Simulation summary

Formula, Symmetry, System, Functional, Remark, Result, expt.
B3 OZn, -, -, revPBE, -, calculated E_gap 0.79 eV, band gap 3.27 eV (zinc blende)
Mg4S5Zn, #87, -, HSE06@PBE, -, calculated E_gap 2.83 eV, -
4H-ZnSe, P63mc, -, SevenNet-0 (machine-learned potential), -, mean atomic volume 23.7 A^3/atom, ZnSe (F-43m): volume 22.76 Å³/atom (diffraction)
AuCu2I3, P3m1, "+2.4% uniaxial strain along [11-20], other dimensions held", GLLB-SC, -, calculated E_gap 1.36 eV, -
Mo2Ni, #225, -, GGA-PBEsol, -, DOS within ~0.2 eV of E_F 1.256 states/eV per atom, -
BN, #42, -3% uniaxial strain along [001], GFN1-xTB (tight binding), -, E_strained − E_unstrained 20.77 meV atom⁻¹; axial stress under uniaxial loading (tensile positive) -24.09 GPa, -
Ba2CrMnO6, #164, -1% biaxial strain in the (0001) plane, PET-OMat-S (machine-learned potential), -, E_strained − E_unstrained 1.785 meV atom⁻¹; average in-plane stress (tensile positive) -2.026 GPa, -
Al4N3F3, C2, -2% biaxial strain in the (001) plane, HSE06@PBE, -, calculated E_gap 4.39 eV, -
MnAu, Pm-3m, -, r²SCAN, not the ground state, DOS within ~0.2 eV of E_F 0.421 states/eV per atom; mean magnitude of the group velocity on the Fermi surface 9.161 10⁵ m/s; spin polarization near the Fermi level -34.76 %; highest spin magnetic moment among all atomic sites 4.157 μ_B, "MnAu (phase not stated): ordered moment 4.6 μB (for Mn, neutron diffraction)"
PbSnO3, P4mm, -, HSE, -, calculated minimum direct energy gap 3.818 eV, "PbSnO3 (Fd-3m): band gap 2.8 eV (powder, UV-vis diffuse reflectance)"
BN2Sc, #156, -, PET-MAD-S 1.6 (machine-learned potential), -, ΔH_f -0.86 eV atom⁻¹, -
baddeleyite-type O2Ti, #14, -, HSE, -, calculated minimum direct energy gap 3.785 eV, "O2Ti (anatase, I41/amd): smallest direct gap 3.5 eV"
L12 FePd3, -, -, SCAN, -, magnetic moment 1.12 μB per atom, saturation moment per atom 1.147 μB (experimental moment per unit cell)
Ru2Co3Al5, P-6m2, -, SevenNet-0 (machine-learned potential), -, "C44 33.56 GPa; Poisson's ratio (Hill) 0.332; speed of sound (longitudinal, polycrystalline) 5.277 km/s; polycrystalline shear wave velocity 2.644 km/s; Debye temperature (elastic) 365.6 K", -
AuGa2InSb4, #25, -, HSE, -, calculated E_gap 0.00 eV, -
3C-SiC, F-43m, "+3% uniaxial strain along [110], other dimensions held", GGA-PBEsol, without LO-TO splitting, highest optical phonon frequency at Γ 779 cm-1, "unstrained SiC (3C (zinc blende), F-43m): highest zone-centre phonon 797.5 cm⁻¹ (292 K, FTIR reflectance)"